cubic K2ReBr6 [Fm-3m] / PBE (remark: not the ground state) / lattice constant a: 10.65 Å / density: 4.093 g/cm³ / mean distance to the nearest neighbour: 2.806 Å / shortest distance from K to its first shell of neighbours: 3.767 Å / longest distance from K to its first shell of neighbours: 3.767 Å [observed: a = 10.38 Å (face-centred cubic), density 4.4 g/cm³ (J1_1 type, X-ray density)]
ordered HfRuAs0.5P0.5 [P-6, no. 174] / LDA / lattice constant a: 6.375 Å / lattice constant c: 7.667 Å / density: 12.28 g/cm³ / mean distance to the nearest neighbour: 2.507 Å / shortest distance from P to its first shell of neighbours: 2.391 Å / longest distance from P to its first shell of neighbours: 2.704 Å
CuInSe2 [P-4m2], at 2 GPa / PBEsol / lattice constant a: 4.064 Å / lattice constant c: 5.678 Å / density: 5.956 g/cm³ / mean distance to the nearest neighbour: 2.429 Å [observed: CuInSe2 (chalcopyrite, I-42d) at ambient pressure: density 5.77 g/cm³]
Ru7Rh [Amm2, no. 38] / r2SCAN / lattice constant a: 2.707 Å / lattice constant b: 8.549 Å / lattice constant c: 9.382 Å / density: 12.40 g/cm³ / mean distance to the nearest neighbour: 2.634 Å / shortest distance from Rh to its first shell of neighbours: 2.660 Å
WMoS2Se2 [P3m1], -2% biaxial strain in the (0001) plane / PBE+D3(BJ) / lattice constant a: 3.149 Å / lattice constant c: 25.05 Å / density: 7.745 g/cm³ / mean distance to the nearest neighbour: 2.435 Å / shortest distance from Mo to its first shell of neighbours: 2.391 Å / longest distance from Mo to its first shell of neighbours: 2.512 Å
ordered Hg2SnS2.5Te0.5 [P3m1, no. 156], 0.5 GPa / r2SCAN / lattice constant a: 4.037 Å / lattice constant c: 19.50 Å / density: 8.007 g/cm³ / mean distance to the nearest neighbour: 2.804 Å / shortest distance from Sn to its first shell of neighbours: 2.801 Å / longest distance from Sn to its first shell of neighbours: 3.014 Å
Cd2ZnCl6 [P-3m1], +1.5% uniaxial strain along [11-20] / r²SCAN+D3(BJ) / lattice constant a: 3.721 Å / lattice constant c: 17.45 Å / density: 3.950 g/cm³ / mean distance to the nearest neighbour: 2.566 Å / shortest distance from Cl to its first shell of neighbours: 2.471 Å / longest distance from Cl to its first shell of neighbours: 2.630 Å
CuInO2 [P3m1, no. 156], -2.25% (0001) biaxial strain / PBE / lattice constant a: 3.398 Å / lattice constant c: 5.636 Å / density: 6.197 g/cm³ / mean distance to the nearest neighbour: 2.066 Å / shortest distance from Cu to its first shell of neighbours: 2.000 Å / longest distance from Cu to its first shell of neighbours: 2.278 Å
Fe2Co5Ni [P4/mmm, no. 123] / PBEsol / lattice constant a: 2.445 Å / lattice constant c: 14.14 Å / density: 9.136 g/cm³ / mean distance to the nearest neighbour: 2.443 Å
HfNbP2 [P-6m2, no. 187], uniaxial strain ∥ [1-100]: +0.75% / PBEsol / lattice constant a: 3.609 Å / lattice constant c: 11.92 Å / density: 8.274 g/cm³ / mean distance to the nearest neighbour: 2.516 Å / shortest distance from P to its first shell of neighbours: 2.461 Å / longest distance from P to its first shell of neighbours: 2.658 Å
MnP-type NiSi / PBE / lattice constant a: 5.197 Å / lattice constant b: 3.341 Å / lattice constant c: 5.631 Å / density: 5.896 g/cm³ / mean distance to the nearest neighbour: 2.288 Å / shortest distance from Ni to its first shell of neighbours: 2.288 Å [observed: a = 5.18, b = 3.34, c = 5.62 Å (diffraction, on the paper's own axes), density 5.86 g/cm³ (B31 (MnP type))]
HfMoCN [P3m1] / PBE / lattice constant a: 3.025 Å / lattice constant c: 5.565 Å / density: 11.31 g/cm³ / mean distance to the nearest neighbour: 2.202 Å / shortest distance from N to its first shell of neighbours: 2.205 Å / longest distance from N to its first shell of neighbours: 2.292 Å